r2SCAN+D3(BJ)-ATM run on zinc-blende HgSe (F-43m) finished: theoretical band-gap energy = 0.00 eV [measured: band gap = 0.0 eV (zero-gap material)]
PBE+D3 run on TeSe (C2), neutral H in an interstitial position (H_i), 36-atom supercell finished: theoretical maximum gap around the Fermi energy = 0.352 eV, theoretical ε(lowest unoccupied) − ε(highest occupied) = 0.000 eV [measured: undoped Se0.5Te0.5 (alloy, P3121): optical gap = 0.75 eV (approximate, nominal composition, optical absorption)]
PBEsol+D3(BJ) run on Si2CGe (Cm), (010)-oriented surface, film thickness 6.8 Å finished: electron affinity χ = 4.69 eV
r2SCAN run on ordered In0.25Ga0.5Al0.25Sb (Cm) finished: conduction-band effective mass = 0.04 m₀
PBEsol run on ordered Mg0.5Zn0.5Se (P3m1), neutral Se-on-Zn antisite (Se_Zn), biaxially strained by -0.8% in the (0001) plane, cell of 36 atoms finished: average outward breathing displacement of the defect's nearest neighbours = 0.205 Å, largest displacement magnitude among host-lattice atoms = 0.268 Å
revTPSS run on CsRbSnI6 (F-43m) finished: ΔH_f = -1.06 eV atom⁻¹
PBE run on CoAg (R-3m), (10-10)-oriented surface, film thickness 6.3 Å finished: WF = 4.52 eV
HSE06@PBE run on PtPdSe2S2 (Pc), two-dimensional structure, 2L finished: electron affinity χ = 4.03 eV
PBE run on Ga2NAs (P3m1), (11-20) surface, 7.3 Å film finished: ionization potential (IP) = 4.98 eV
MACE-MPA-0 (machine-learned potential) run on Pb2ZrTiO6 (P4mm), neutral O vacancy (next to 1 Ti), 30-atom cell, from the pure elements finished: formation energy = 4.88 eV
PBEsol+D3 run on 3C-SiC (F-43m), (110) surface, 6.2 Å film, hydrogen-capped finished: electron affinity χ = 2.81 eV
PET-OMat-S+D3(BJ) (machine-learned potential) run on RbInBr4 (P21/c) finished: ΔH_f = -1.40 eV atom⁻¹
PBE+D3(BJ) run on ordered Sn0.5Si0.5O2 (P-421m), (001)-oriented surface, film thickness 11.9 Å (remark: doubtful: it includes the strain energy of another functional's geometry) finished: surface energy σ = 2.66 J/m2
PBE run on CaZn2Sb2, (10-11)-oriented slab, ≈14-Å-thick layer finished: electron affinity χ = 3.61 eV
PET-MAD-S 1.6 (machine-learned potential) run on SnGe3HfSiN8 (Pm) finished: V/N = 13.3 Å³/atom
vdW-DF-cx run on orthorhombic BaSiO3 (remark: doubtful: it includes the strain energy of another functional's geometry) finished: ΔH_f = -3.13 eV atom⁻¹ [measured: formation enthalpy = -1623 kJ/mol (tabulated standard value)]